Simulation summary

At the PET-MAD-S 1.6 (machine-learned potential) level, trigonal MgPbSrH$_{6}$ (space group P3m1, No. 156) shows a volume of 12.9 Å³ per atom.

According to PBEsol, tetragonal MoZr$_{3}$CN$_{3}$ (space group P4/mmm, No. 123) has a volume of 11.5 Å³ per atom.

At the rVV10 level, monoclinic IrMnO$_{4}$ (space group P2/m, No. 10) (-1% biaxial strain in the (100) plane) shows a volume of 11.4 Å³ per atom.

At the r2SCAN level, triclinic ordered ZnGeP$_{0.5}$As$_{1.5}$ (space group P1, No. 1) (P1 order) shows a volume of 22.0 Å³ per atom.

At the HSE06 level, triclinic Sn$_{8}$Ni$_{2}$Co (space group P$\bar{1}$, No. 2) shows a volume of 21.5 Å³ per atom.

According to LAK, orthorhombic ordered Sc$_{0.2}$Al$_{0.8}$N (space group Immm, No. 71) (-2.4% biaxial strain in the (001) plane) has a volume of 8.7 Å³ per atom.

At the HSE06+D3 level, orthorhombic AuAsS (space group Pca2$_{1}$, No. 29) (-1.5% biaxial strain in the (001) plane) shows a volume of 21.4 Å³ per atom.

At the r2SCAN level, orthorhombic Ga$_{3}$CuAgNi$_{3}$ (space group Pmm2, No. 25) shows a volume of 13.0 Å³ per atom.

According to MACE-MPA-0 (machine-learned potential), tetragonal CuNa$_{5}$N$_{2}$ (space group I4/mmm, No. 139) (+1% uniaxial strain along [001]) has a volume of 23.7 Å³ per atom.

According to EAM (force field), MgNi2Al (space group P63/mmc) has a volume of 16.3 Å³ per atom.

At the PET-OMat-S (machine-learned potential) level, Heusler Co2MnGa (space group Fm-3m) shows a volume of 11.5 Å³ per atom.

According to PBEsol, rhombohedral Sn$_{2}$Ge$_{5}$Se$_{7}$ (space group R$\bar{3}$m, No. 166) (+3% biaxial strain in the (0001) plane) has a volume of 23.5 Å³ per atom.

At the LDA level, α-WC (-0.75% biaxial strain in the (11-20) plane) shows a volume of 10.0 Å³ per atom. Experiment gives unstrained WC (P-6m2) a volume of 10.32 Å³/atom (diffraction).

According to EAM (force field), PtAg5 (space group C2/m) has a volume of 16.3 Å³ per atom.

At the r2SCAN+D3(BJ) level, monoclinic BiNi$_{4}$Hf$_{4}$Sb$_{3}$ (space group P2$_{1}$/m, No. 11) shows a volume of 20.8 Å³ per atom.

At the r2SCAN+rVV10 level, tetragonal Ag$_{2}$Au$_{5}$Mn (space group I4/mmm, No. 139) shows a volume of 16.9 Å³ per atom.

At the r2SCAN+D3(BJ) level, triclinic C$_{4}$H$_{10}$S (space group P1, No. 1) shows a volume of 8.8 Å³ per atom.

According to BEEF-vdW, orthorhombic Co$_{2}$Pt$_{3}$ (space group Cmmm, No. 65) has a volume of 14.2 Å³ per atom.

At the BEEF-vdW level, tetragonal CoLaGe$_{6}$ (space group P4/mmm, No. 123) shows a volume of 20.1 Å³ per atom.

According to r2SCAN, Mn2FeCoNi2 (space group P3m1) has a volume of 12.0 Å³ per atom.

According to PBEsol, HfMo5 (space group Cmmm) has a volume of 16.0 Å³ per atom.

According to LDA, K3Rb2AuO2Te (space group P-4m2) has a volume of 29.1 Å³ per atom.

According to BEEF-vdW, tetragonal ZnPd$_{5}$Sb (space group P4/mmm, No. 123) has a volume of 17.3 Å³ per atom.

According to HSE06, orthorhombic PdCo (space group Pmma, No. 51) (at 20 GPa) has a volume of 12.6 Å³ per atom.

At the MACE-MPA-0 (machine-learned potential) level, Fe2PtAu3Ir2 (space group Pmmm) (-1.6% biaxial strain in the (010) plane) shows a volume of 15.2 Å³ per atom.

At the r2SCAN level, Al2SnS (space group I-42d) shows a volume of 24.7 Å³ per atom.

According to r2SCAN+SOC, trigonal Mn$_{4}$WNb (space group P$\bar{3}$m1, No. 164) (+1% biaxial strain in the (0001) plane) has a volume of 12.7 Å³ per atom.

According to HSE06+D3, B2ClBr5 (space group Pm) (at 2 GPa) has a volume of 26.7 Å³ per atom.

According to r2SCAN, tetragonal ordered Ba$_{2.5}$Sr$_{0.5}$LaIn$_{4}$ (space group I4/mmm, No. 139) has a volume of 36.0 Å³ per atom.

According to PBEsol, rhombohedral BiHfMg$_{2}$O$_{6}$ (space group R3, No. 146) has a volume of 11.9 Å³ per atom.

According to PBEsol, tetragonal Fe$_{2}$NpSi$_{2}$ (space group I4/mmm, No. 139) (+1.5% biaxial strain in the (001) plane) has a volume of 14.4 Å³ per atom.

According to MACE-MPA-0 (machine-learned potential), rhombohedral AlRh$_{3}$Gd$_{2}$ (space group R$\bar{3}$m, No. 166) (at 2.5 GPa) has a volume of 18.1 Å³ per atom.